Calculated properties

OFR2 run on VWTiRu (space group No. 216) finished: ΔHf = -0.1 eV atom⁻¹
DFT-PBEsol run on vacancy-ordered double perovskite cesium chloroplatinate, under 4 GPa pressure finished: volume = 24 Å³ per atom; vs experiment: Cs2PtCl6 (Fm-3m) at ambient pressure: volume = 29.35 Å³/atom (diffraction)
DFT-PBEsol run on SrPtAl2 (space group No. 166) finished: c13 = 21.20 GPa, c33 = 86.32 GPa, c44 = 21.70 GPa, directionally averaged bare plasma frequency = 4.627 eV, unscreened plasma energy in the basal plane = 5.410 eV, intraband plasma frequency ωp (E ∥ c) = 2.384 eV
DFT (LDA) run on RuIrGa2 (space group No. 123) (remark: doubtful: the average over energy may be far from the value at the Fermi level itself, and can even change the other way) finished: near-Fermi-level density of states (DOS, window half-width ≈ 0.2 eV) = 0.496 states/eV per atom